crystal  space group  system  method  remark  highest phonon wavenumber at q = 0 (without LO–TO splitting) [cm-1]  measured
RbPt2Se3  R-3m  -  r²SCAN+D3(BJ)  without LO-TO splitting  228  -
SrSnS3  R-3c  -  PBEsol+D3  without LO-TO splitting  347  -
ZnCdHg2SeTe3  #25  -  HSE06  without LO-TO splitting  175  -
TaP  I41md  -2.4% uniaxial strain along [110]  PBEsol  without LO-TO splitting  413  unstrained TaP (I41md): highest zone-centre phonon = 411 cm⁻¹ (single crystal, Raman at room temperature)
VPt3  #221  uniaxially strained by +3% along [001]  LDA  without LO-TO splitting  189  -
MnIrCu2  #139  -  r2SCAN  without LO-TO splitting  247  -
Zr3PtAl3Si2  #189  -  PET-OMat-S (machine-learned potential)  without LO-TO splitting  346  -
SrMn2Bi2  #139  external pressure of 0.5 GPa  r2SCAN  without LO-TO splitting  190  -
NbRh5  #65  (001) biaxial strain, ε = -2.4%  PET-OMAD-S (machine-learned potential)  without LO-TO splitting  262  -
TiV2TaSi4  #25  -  PET-OMat-S (machine-learned potential)  without LO-TO splitting  425  -
In2PSb  #156  -  PET-MAD-S 1.6 (machine-learned potential)  without LO-TO splitting  320  -
AlB2-type chromium diboride  #191  under +1.5% shear between [1-100] and [11-20]  HSE06  without LO-TO splitting  942  -
Au6AgPd  #65  -  PBEsol  without LO-TO splitting  171  -
Mg3Zn3S2Te3Se  Cm  -1% uniaxial strain along [010]  PBEsol  without LO-TO splitting  330  -
YSbOS2  #129  -  MACE-MPA-0+D3(BJ) (machine-learned potential)  without LO-TO splitting  514  -
In2PbGeTe2  Cm  -  rVV10  without LO-TO splitting  203  -